Calculated properties

* orthorhombic CdMg2Se3 (Cmc21): DFT (PBEsol) volume 26.8 Å³/atom
* cubic ZnCuTiMg (F-43m), (110) biaxial strain, ε = +1%: DFT (r2SCAN) (remark: without LO-TO splitting) top optical phonon 294 cm-1
* CdCo2P2 (I4/mmm): hybrid DFT (HSE06) density of states within about 0.2 eV of the Fermi level 0.292 states/eV per atom
* B-vanadium pentoxide (C2/c), [001], [010] shear strain component = +1.5%: DD-PBE0 theoretical smallest direct gap 2.535 eV; vs experimental value: unstrained V2O5 (Pmmn): smallest direct gap = 2.3 eV (powder, diffuse reflectance)
* orthorhombic NbTaGe (Fmmm), uniaxial strain ∥ [001]: +2%: hybrid DFT (HSE06) density of states within about 0.2 eV of the Fermi level 0.493 states/eV per atom, energy relative to the unstrained cell 5.501 meV/atom, uniaxial stress, positive in tension 5.427 GPa
* cubic Al6CuRh (Fm-3m): SCAN theoretical band gap 0.00 eV
* monoclinic Pd2ScMg2 (C2/m): HSE12 (remark: without LO-TO splitting) top optical phonon 277 cm-1
* tetragonal AlScN2 (P4/nmm): hybrid DFT (HSE06) volume 9.9 Å³/atom
* cubic MgPt3 (Pm-3m): hybrid DFT (HSE06) density of states within about 0.4 eV of the Fermi level 0.642 states/eV per atom, highest zone-centre vibration of the computed cell 283.2 cm⁻¹
* MgYLu2O (P4/mmm): MACE-MPA-0 (machine-learned potential) shear modulus (Hill average) 39.37 GPa, Young's modulus (Hill average) 101.7 GPa, elastic constant C11 107.8 GPa, elastic constant C12 71.16 GPa, elastic constant C13 62.47 GPa, elastic constant C33 122.2 GPa
* hexagonal TiHf5S6 (P-62m), (0001) biaxial strain, ε = -1%: DFT (PBEsol) (remark: without LO-TO splitting) top optical phonon 370 cm-1
* Cu2AlBSe4 (I-4): hybrid DFT (HSE06) theoretical smallest direct gap 2.648 eV, hole mass (harmonic mean over directions) 0.488 m_e
* monoclinic BiAg3Te4 (C2/m): DFT (PBEsol) energy of formation -0.05 eV/atom
* trigonal TiNbN (P31m): optB88-vdW energy of formation -1.27 eV/atom
* trigonal TiSi4TaC6 (P3m1), (10-10) biaxial strain, ε = -1.2%: PET-OMAD-S (machine-learned potential) volume 11.2 Å³/atom
* trigonal SnTi2Se6 (P-3m1): r²SCAN+D3(BJ) (remark: doubtful: the gap is so narrow that the bands may be crossed or inverted) theoretical smallest direct gap 0.328 eV